First-principles data

Hf2NbGe2 in P4/mbm by DFT (PBEsol) (remark: without LO-TO splitting) => top optical phonon 277 cm-1
FeCu3C6N6 in P-31m, -0.5% biaxial strain in the (11-20) plane by HSE06 hybrid DFT => net moment 0.1 μB/atom
Pt4CoAl5 in P4/mmm by HSE06 hybrid DFT => calculated band gap 0.0 eV
Y2CoRu2 in Immm by r2SCAN+rVV10 => calculated band gap 0.0 eV
Co3AgAl4 in P4/mmm, at 3 GPa by HSE06 hybrid DFT => calculated band gap 0.0 eV
Ti2Fe in I4/mmm by EAM (force field) (remark: doubtful: it relaxed to a cell whose proportions differ from the given one's by over 8%) => shear modulus (Hill average) 40.45 GPa, Young's modulus (Hill average) 109.8 GPa, elastic constant C11 140.3 GPa, elastic constant C12 122.4 GPa, elastic constant C13 119.3 GPa, elastic constant C33 153.8 GPa
NbWMo in C2/m by DFT (PBEsol) => volume 16 Å³/atom
La2TiScSe6 in Fm-3m, at 1 GPa by DFT (PBEsol) => density of states within about 0.2 eV of the Fermi level 0.431 states/eV per atom
Mg3AuAg2 in P4/mmm by SevenNet-0 (machine-learned potential) => bulk modulus 69 GPa
TiNbSi4 in C2/m by HSE06 hybrid DFT => density of states within about 0.4 eV of the Fermi level 0.314 states/eV per atom
C6H4F8N2O6 in P-1 by r2SCAN+rVV10 (remark: doubtful) => hole mass (harmonic mean over directions) 4.963 m_e
PtNi3O6 in R3 by MS1 (remark: not the ground state; doubtful: the gap is so narrow that the bands may be inverted) => mean electron mass 0.74 m_e
Zr6IrSb2 in P-62m, +2.4% biaxial strain in the (0001) plane, other dimensions held by r2SCAN meta-GGA => mean distance to the nearest neighbour 2.905 Å, shortest distance from Ir to its first shell of neighbours 2.710 Å, longest distance from Ir to its first shell of neighbours 2.710 Å
Ti2S3Se in P3m1 by r2SCAN+rVV10 => density of states within about 0.2 eV of the Fermi level 0.388 states/eV per atom
CdZnO2 in P3m1, +0.5% uniaxial strain along [1-100] by PBEsol+D3 => volume 14 Å³/atom
Cr4NiGaC2 in P-6m2, +1.5% uniaxial strain along [11-20] by DFT (PBEsol) => density of states within about 0.2 eV of the Fermi level 1.024 states/eV per atom, energy relative to the unstrained cell 2.116 meV/atom, uniaxial stress, positive in tension 4.391 GPa
YGa3 in Pm-3m, -3% biaxial strain in the (001) plane, other dimensions held by DFT-LDA => density of states within about 0.2 eV of the Fermi level 0.394 states/eV per atom, energy relative to the unstrained cell 23.56 meV/atom, mean in-plane stress, positive in tension -7.289 GPa
C20H16 in P-1 by DFT-LDA (remark: doubtful) => hole mass (harmonic mean over directions) 3.244 m_e
Ru5Co2 in C2/m, spins parallel by DFT (PBEsol) => calculated band gap 0.0 eV
C12H16CdN2S8 in C2/m, +0.8% biaxial strain in the (010) plane by DFT-LDA => mean electron mass 1.70 m_e
Ta5Ag3 in C2/m, +1.6% biaxial strain in the (010) plane by r2SCAN meta-GGA => density of states within about 0.2 eV of the Fermi level 0.808 states/eV per atom, energy relative to the unstrained cell 7.429 meV/atom, mean in-plane stress, positive in tension 4.000 GPa
Y2C3N6 in C2/m by HSE06 hybrid DFT => lattice constant a 14.28 Å, lattice constant b 3.786 Å, lattice constant c 5.206 Å, density 3.534 g/cm³, mean distance to the nearest neighbour 1.421 Å, β of the conventional cell 96.02 °
Al3NP2 in P3m1, on the lattice of Ga3NP2 by r2SCAN meta-GGA => shear modulus (Hill average) 51.82 GPa, Young's modulus (Hill average) 132.4 GPa, elastic constant C11 159.7 GPa, elastic constant C12 68.36 GPa, elastic constant C13 52.04 GPa
zinc-blende tantalum(IV) carbide by WC => volume 14 Å³/atom; vs experiment: TaC (Fm-3m): volume = 11.04 Å³/atom (diffraction)
HfPtSe2Te2 in C2/m by HSE06 hybrid DFT => density of states within about 0.2 eV of the Fermi level 0.099 states/eV per atom
BaSnO3 in R-3m by DSH => calculated band gap 5.4 eV; vs experiment: BaSnO3 (phase not stated): band gap = 2.99 eV (single crystal, 297 K, indirect, undoped, extrapolated absorption edge, optical absorption)
C6H4ClNO in P21, at 1.5 GPa by DFT-LDA (remark: doubtful) => hole mass (harmonic mean over directions) 4.251 m_e
ZnGd3O in R-3m, on the lattice of MgGd3O by SevenNet-0 (machine-learned potential) => shear modulus (Hill average) 24.45 GPa, Young's modulus (Hill average) 61.25 GPa, elastic constant C11 72.46 GPa, elastic constant C12 23.76 GPa, elastic constant C13 27.73 GPa, elastic constant C33 68.26 GPa
BaLaTi2N5 in P4/mmm by DFT (PBEsol) => reflectance at 589 nm 28.70 %, refractive index at 589 nm 2.941, extinction coefficient at 589 nm 0.984, refractive index at 193 nm 2.006, extinction coefficient at 193 nm 1.215
Rb2Li2ZrS4 in P1 by r2SCAN meta-GGA => calculated band gap 1.0 eV
BaSr2PdO5 in Immm by r2SCAN meta-GGA => volume 15 Å³/atom
CsCl-type VRu, started as P4/mmm by PET-OMat-S (machine-learned potential) => energy of formation -0.2 eV/atom